First-principles data

B-tantalum pentoxide [C2/c], (001) in-plane biaxial strain of -1%
functional: r²SCAN
volume: 11.8 Å³ per atom
expt.: unstrained Ta2O5 (Pmmm): volume = 12.73 Å³/atom (diffraction)

Y2CuAgSn [Amm2], at 4 gigapascals
functional: PET-OMAD-S (machine-learned potential)
volume: 20.5 Å³ per atom

MgMoN2 [P63/mmc]
functional: r²SCAN
volume: 9.6 Å³ per atom
expt.: volume = 9.68 Å³/atom (298 K, diffraction)

PbSn3S4 [Cmmm]
functional: r²SCAN
volume: 25.0 Å³ per atom

YPtZnAl2 [I4mm]
functional: HSE06
volume: 18.7 Å³ per atom

cubic perovskite cesium magnesium chloride
functional: BLYP
volume: 28.4 Å³ per atom

BaAg2Si2 [I4/mmm]
functional: LDA
volume: 20.3 Å³ per atom

Ca3AuSn2 [P4/mmm]
functional: PBEsol
volume: 25.6 Å³ per atom

Sn3Ge8Pb [P3m1], (11-20) in-plane biaxial strain of -2.25%
functional: GFN1-xTB (tight binding)
volume: 27.0 Å³ per atom

GaAlS2Se [Cm], (100) in-plane biaxial strain of +0.5%
functional: rVV10
volume: 23.5 Å³ per atom

GdSc4 [I4/mmm]
functional: PBEsol
remark: not the ground state
volume: 24.8 Å³ per atom

Li2MgSiSe3S [P1]
functional: HSE06
volume: 22.8 Å³ per atom

Cs2Na2ZrS3Se [P1]
functional: PBEsol
volume: 36.7 Å³ per atom

cubic perovskite lithium tantalate
functional: LDA
volume: 12.0 Å³ per atom
expt.: LiTaO3 (R3c): volume = 10.57 Å³/atom (293 K, diffraction)

TaNb2W3 [P4/mmm]
functional: PBEsol
volume: 16.5 Å³ per atom

AlB2-type TiB2 [P6/mmm]
functional: HSE06
volume: 8.4 Å³ per atom
expt.: volume = 8.59 Å³/atom (diffraction)

LaHfRh2 [P4/mmm]
functional: PET-OMat-S (machine-learned potential)
volume: 20.1 Å³ per atom

SrAg2PbS4 [I-42m], uniaxial strain ε = +1.5% along [100]
functional: r²SCAN
volume: 23.9 Å³ per atom

bismuth selenide [P21/m], (100) in-plane biaxial strain of -1.5%
functional: HSE06
volume: 32.0 Å³ per atom
expt.: unstrained Bi2Se3 (R-3m): volume = 28.38 Å³/atom (diffraction)

HfZrTa2N2 [Imma]
functional: BEEF-vdW
volume: 14.5 Å³ per atom

YSeI [Pmmn]
functional: rVV10
volume: 35.2 Å³ per atom

Hf2TiSe3Te3 [P3m1], uniaxial strain ε = +4.5% along [11-20]
functional: r2SCAN+D3(BJ)
volume: 27.6 Å³ per atom

ScAgSiSn [Pmmm]
functional: PET-OMat-S (machine-learned potential)
volume: 19.5 Å³ per atom

phosphorus [R-3m]
functional: rVV10
volume: 25.7 Å³ per atom
expt.: P (Cmce): volume = 19.03 Å³/atom (293 K, diffraction)